MACE-MPA-0 (machine-learned potential) gives trigonal Mg3Pd4Hg2 (P-3m1) an atomic volume of 18 Å^3/atom.

HSE06 predicts that AgAlS2 (Pna21) (+3% uniaxial strain along [001]) has a theoretical band gap of 3.2 eV. In experiments on unstrained AgAlS2 (I-42d), the band gap is 3.13 eV (single crystal, room-temperature gap).

LDA gives tetragonal Ru2NiGe2 (I4mm) a theoretical band gap of 0.0 eV.

rMS-RPBEl gives orthorhombic NiSi2P3 (Imm2) an average DOS within approximately ±0.2 eV of the Fermi level of 0.218 states/eV per atom.

HSE06 gives monoclinic Sr2PbH8 (C2/m) (with the lattice vectors of Sr2SnH8) a theoretical band gap of 2.1 eV.

r2SCAN+D3(BJ)-ATM predicts that Sn2SSe3 (Cm) (Cm order with 46% unlike pairs) has an energy per atom referenced to the Cm-ordered phase with 50% unlike pairs of 0.106 meV per atom.

HSE06 predicts that t-ZrO2 (remark: doubtful) has a hole eff. mass (directional harmonic avg.) of 1.220 m_e.

LC-ωPBE gives rhombohedral K2NaYCl6 (R-3) (+3% equibiaxial strain in (0001)) a theoretical band gap of 11.9 eV.

MACE-MPA-0 (machine-learned potential) gives tetragonal La4Al2O (I4/mmm) a lowest zone-center optical phonon frequency (negative if imaginary) of 26.52 1/cm.

r2SCAN gives Mg2Pb2ZnSe5 (Imm2) a theoretical minimum direct band gap of 1.577 eV.

PBEsol gives trigonal Hf6PtSn (P3) an atomic volume of 20 Å^3/atom.

N12 predicts that monoclinic Mn2RhSe4 (C2/m) (parallel spins) (remark: doubtful: it relaxed to a cell whose proportions differ from the given one's by over 8%) has a maximum local spin moment of 1.355 μB.

PBEsol gives orthorhombic GaBiSe4 (Cmmm) a ΔHf of 0.0 eV atom⁻¹.

HSE06 gives orthorhombic Fe5Co6Ga (Immm) an average DOS within approximately ±0.4 eV of the Fermi level of 0.128 states/eV per atom, a near-EF spin polarization of 75.79 % and a maximum local spin moment of 3.242 μB.

r2SCAN predicts that TlAuS2 (Cmcm) has a hole eff. mass (directional harmonic avg.) of 0.718 m_e.

PET-MAD-S 1.6 (machine-learned potential) predicts that Sn7Si5 (Pm) has a ΔHf of 0.1 eV atom⁻¹.

r2SCAN predicts that orthorhombic Ru4CoCu3Al8 (Amm2) has a ΔHf of -0.6 eV atom⁻¹.

PBEsol+DMFT gives monoclinic TiVPtS6 (Cm) (-3% equibiaxial strain in (010)) a max. long-lived d moment (PM state) of 0.910 μB, a max. instantaneous d moment of 1.918 μB and a quasiparticle mass renormalization of 1.793.

HSE06 gives tetragonal CrMnPt4Al2 (P4/mmm) (remark: not the ground state) an average DOS within approximately ±0.2 eV of the Fermi level of 0.182 states/eV per atom, a near-EF spin polarization of -4.11 % and a maximum local spin moment of 4.323 μB.

PBEsol gives Sr2ZrPd3Sb4 (P-4m2) an atomic volume of 24 Å^3/atom.

r2SCAN gives trigonal PbHg5S4Se2 (P3m1) an atomic volume of 29 Å^3/atom.

HSE06 gives hexagonal Co4PdCu (P-6) (uniaxial strain ε = +1.6% along [11-20]) (remark: doubtful: the cells may be in different spin or electronic states, so their differences needn't come from the stated change) a net magnetization of 1.4 μ_B/atom.

LDA predicts that tetragonal Mn3Si4 (I4/mmm) (spin polarization neglected) has a theoretical band gap of 0.0 eV.

HSE06 gives HfNi4Au (F-43m) a compression modulus of 203 GPa.

mBEEF gives triclinic Ta2V2CrRh (P-1) (remark: doubtful: it includes the strain energy of another functional's geometry) an E − E(Amm2 ordering) of 20.76 meV per atom.

rVV10 predicts that rhombohedral Bi2Te3 (R-3m) (remark: doubtful: the gap is so narrow that the bands may be inverted) has a hole eff. mass (directional harmonic avg.) of 0.088 m_e. As measured, it has a hole mass of 0.21 m_e (300 K).

PBEsol predicts that monoclinic Ba2Bi2O5 (P21/c) (under 3 GPa pressure) has a theoretical band gap of 1.7 eV.

PBEsol gives Y4IrTe3 (Cmmm) (Cmmm order) an atomic volume of 27 Å^3/atom.

TASK predicts that rhombohedral Eu3Bi2 (R-3c) has a maximum local spin moment of 6.617 μB.

r2SCAN gives orthorhombic TiNiPt2AlGa (Pmm2) (ordered, space group Pmm2, 0% unlike pairs) an average DOS within approximately ±0.4 eV of the Fermi level of 0.636 states/eV per atom.

PET-OMAD-S (machine-learned potential) predicts that TlSe-type InGaSe2 has an atomic volume of 25 Å^3/atom.

BEEF-vdW gives L12 CrPt3 (Pm-3m) (+3% biaxial strain in the (110) plane) an average DOS within approximately ±0.2 eV of the Fermi level of 1.275 states/eV per atom, an average Fermi velocity of 3.035 10⁵ m/s, a near-EF spin polarization of 55.17 % and a maximum local spin moment of 2.858 μB. As measured, unstrained CrPt3 (Pm-3m) has an ordered moment of 2.22 μB (for Cr, 300 K, ordered alloy).